Calculated properties

[DFT (r2SCAN)] KTiPBr₂ (P6̄m2), selenium replacing phosphorus, substitution level 1/7: length of lattice vector a = 4.212 Å, c-axis lattice parameter = 9.327 Å, avg. dopant–NN distance (3 neighbors) = 2.544 Å, relative variation of the volume per atom = 0.639 %
[DFT (PBEsol)] lonsdaleite (C) (P6₃/mmc), substitutional arsenic atom, substitution level 1/48: length of lattice vector a = 2.529 Å, c-axis lattice parameter = 4.218 Å, avg. dopant–NN distance (4 neighbors) = 1.795 Å, relative variation of the volume per atom = 3.849 %
[DFT (PBEsol)] YSc₂N₃ (Pmmm), carbon replacing nitrogen (site 2 of 4), substitution level 1/12: length of lattice vector a = 3.266 Å, cell parameter along the b axis = 4.607 Å, c-axis lattice parameter = 9.843 Å, avg. dopant–NN distance (6 neighbors) = 2.352 Å, relative variation of the volume per atom = 0.825 %
[rev-vdW-DF2] MoAsI (P63mc): length of lattice vector a = 3.429 Å, c-axis lattice parameter = 13.06 Å
[DFT (PBE)] NbW₂CN₂ (P3m1), hafnium replacing niobium, substitution level 1/4: length of lattice vector a = 2.934 Å, c-axis lattice parameter = 8.644 Å, avg. dopant–NN distance (6 neighbors) = 2.305 Å, relative variation of the volume per atom = 0.837 %
[DFT (PBE)] MgHfN₂ (I4̄2d): length of lattice vector a = 4.850 Å, c-axis lattice parameter = 9.690 Å, density = 6.725 g/cm3, mean NN distance = 2.081 Å, shortest interatomic contact = 2.062 Å
[DFT (PBE)] InTe (Fm3̄m): length of lattice vector a = 6.264 Å, density = 6.551 g/cm3, mean NN distance = 3.132 Å, shortest interatomic contact = 3.132 Å [observed: a = 6.177 Å (298 K); InTe (tetragonal, I4/mcm): density 6.29 g/cm³]
[DFT (r2SCAN)] Cd2ZnS3 (Imm2), I substituting for S (next to 2 Cd and 2 Zn), 1 in 15: length of lattice vector a = 4.091 Å, cell parameter along the b axis = 12.26 Å, c-axis lattice parameter = 5.815 Å, avg. dopant–NN distance (4 neighbors) = 2.934 Å, relative variation of the volume per atom = 4.398 %
[DFT (PBEsol)] TiCrSb₂ (P3̄m1): length of lattice vector a = 4.044 Å, c-axis lattice parameter = 5.715 Å, density = 7.044 g/cm3, mean NN distance = 2.711 Å, shortest interatomic contact = 2.683 Å
[DFT (PBEsol)] LaSbO₄ (Pbcn), tantalum replacing antimony, substitution level 1/8: length of lattice vector a = 5.400 Å, cell parameter along the b axis = 12.92 Å, c-axis lattice parameter = 5.140 Å, avg. dopant–NN distance (6 neighbors) = 2.001 Å, relative variation of the volume per atom = -0.239 %
[DFT (r2SCAN)] Ta₂NbC₃ (P3̄m1), tungsten replacing niobium, substitution level 1/4: length of lattice vector a = 3.153 Å, c-axis lattice parameter = 7.721 Å, avg. dopant–NN distance (6 neighbors) = 2.222 Å, relative variation of the volume per atom = -0.727 %
[DFT (PBEsol)] alpha-LiAlO₂ (R3̄m): length of lattice vector a = 2.803 Å, c-axis lattice parameter = 14.19 Å, density = 3.401 g/cm3, mean NN distance = 1.962 Å, mean separation ⟨d⟩ between aluminum and its 6 closest neighbors = 1.915 Å [observed: a = 2.801, c = 14.214 Å (α, NaHF2 type), density 3.4 g/cm³ (α, theoretical density)]
[DFT (r2SCAN)] Cd2MoWO8 (P2): length of lattice vector a = 5.056 Å, cell parameter along the b axis = 5.899 Å, c-axis lattice parameter = 5.073 Å
[DFT (PBEsol)] α-GaN: length of lattice vector a = 3.181 Å, c-axis lattice parameter = 5.184 Å, density = 6.120 g/cm3, mean NN distance = 1.945 Å, mean separation ⟨d⟩ between gallium and its 4 closest neighbors = 1.947 Å [observed: a = 3.189, c = 5.186 Å (wurtzite, 298 K), density 6.1 g/cm³ (wurtzite, 300 K)]
[DFT (PBE)] InTiF₄ (P4̄3m): length of lattice vector a = 5.209 Å, density = 2.804 g/cm3, mean NN distance = 1.998 Å, shortest interatomic contact = 1.870 Å
[DFT (PBEsol)] YScIn2N4 (Pm): length of lattice vector a = 5.700 Å, cell parameter along the b axis = 3.324 Å, c-axis lattice parameter = 10.85 Å, lattice angle β of the conventional cell = 99.50 deg
[DFT (PBEsol)] Mo₃Ru₆Co (P3m1), chromium replacing molybdenum (site 1 of 3), 11.1% Cr substitution: length of lattice vector a = 2.702 Å, c-axis lattice parameter = 21.49 Å, avg. dopant–NN distance (12 neighbors) = 2.720 Å, relative variation of the volume per atom = -0.897 %
[DFT (PBEsol)] ordered K₂Se₀.₅Te₀.₅ (R3̄m), iodine replacing selenium, 14.3% I substitution: length of lattice vector a = 5.601 Å, c-axis lattice parameter = 27.29 Å, avg. dopant–NN distance (8 neighbors) = 3.620 Å, relative variation of the volume per atom = 2.901 %
[DFT (PBE)] NaFeF₃ (Cmcm): length of lattice vector a = 3.151 Å, cell parameter along the b axis = 10.44 Å, c-axis lattice parameter = 7.470 Å, density = 3.673 g/cm3, mean NN distance = 2.140 Å, shortest interatomic contact = 2.062 Å [observed: a = 3.138, b = 10.209, c = 7.459 Å (300 K, diffraction, on the paper's own axes)]
[DFT (PBEsol)] TiMoAl₁₀ (P312), mercury replacing aluminum (site 4 of 5), substitution level 1/30: length of lattice vector a = 4.963 Å, c-axis lattice parameter = 8.888 Å, avg. dopant–NN distance (12 neighbors) = 2.866 Å, relative variation of the volume per atom = 1.333 %
[DFT (r2SCAN)] ordered In₀.₅Ga₀.₅S, 2D form: length of lattice vector a = 3.730 Å, geometric thickness (center to center of the outermost atoms) = 4.891 Å
[DFT (PBE)] Co2Ni2Si7Ge (Fmm2), As substituting for Si (site 1 of 5), 1 in 14: length of lattice vector a = 7.710 Å, cell parameter along the b axis = 7.733 Å, c-axis lattice parameter = 10.90 Å, avg. dopant–NN distance (4 neighbors) = 2.377 Å, relative variation of the volume per atom = 1.557 %
[DFT (r2SCAN)] LaB12 (Fm-3m), N substituting for B, 2.08% N: length of lattice vector a = 7.604 Å, avg. dopant–NN distance (5 neighbors) = 1.759 Å, relative variation of the volume per atom = -0.908 %
[DFT (PBEsol)] InBPSb (P3m1): length of lattice vector a = 3.876 Å, c-axis lattice parameter = 6.597 Å, density = 5.385 g/cm3, mean NN distance = 2.198 Å, mean separation ⟨d⟩ between boron and its 4 closest neighbors = 2.264 Å